Calculated properties

PBE run on InTe2 in P-3m1, (001) in-plane biaxial strain of +2% finished: V/N = 31 A^3/atom
LDA run on HfGeO4 in I-4m2 finished: elastic modulus C13 = 150.6 GPa, elastic modulus C33 = 278.0 GPa, elastic modulus C44 = 44.14 GPa, isotropic Poisson ratio (VRH) = 0.360, longitudinal sound velocity vl (polycrystalline) = 6.241 km/s, transverse elastic wave velocity in the polycrystal = 2.917 km/s
RPBE run on OsK2Br6 in Fm-3m, -1% [001] uniaxial strain finished: DOS within ~0.2 eV of EF = 0.528 states/eV per atom, spin polarization near the Fermi level = -98.70 %, maximum local spin moment = 1.312 μB
HSEsol run on ScInAlN3 in Cm, Cm order with 57% unlike pairs (remark: doubtful: it includes the strain energy of another functional's geometry) finished: E − E(Cc ordering) = 8.555 meV/atom
PET-MAD-S 1.6 (machine-learned potential) run on Mg2CdZnS4 in I-42m, +2.4% biaxial strain in the (001) plane finished: E(ε) − E(0) = 4.426 meV/atom, ⟨σ∥⟩ (tension positive) = 1.287 GPa
MACE-MPA-0 (machine-learned potential) run on TaSbS5 in I4mm finished: V/N = 35 A^3/atom
GFN1-xTB (tight binding) run on RuCo3Si8 in Pmmm finished: V/N = 14 A^3/atom
PBEsol run on InSc3YN5 in Cmcm (remark: doubtful) finished: directionally averaged hole effective mass (harmonic mean) = 0.420 m_0
rev-vdW-DF2 run on ordered SnS0.5Se0.25Te0.25 in Pm finished: V/N = 28 A^3/atom
LDA run on HfSeTe, ultrathin sheet, in-plane εxx = εyy = +4.8% finished: E(ε) − E(0) = 38.25 meV/atom, average in-plane stress σ2D (+ tensile, − compressive) = 2.726 N/m
PBE run on AlSb in F-43m, +1.6% uniaxial strain along [110], other dimensions held finished: lowest zone-centre optic mode frequency (negative when imaginary) = 297.4 cm⁻¹
PBE+D3(BJ) run on beta-GaSe in P6_3/mmc finished: V/N = 25 A^3/atom [measured: volume = 24.24 Å³/atom (diffraction)]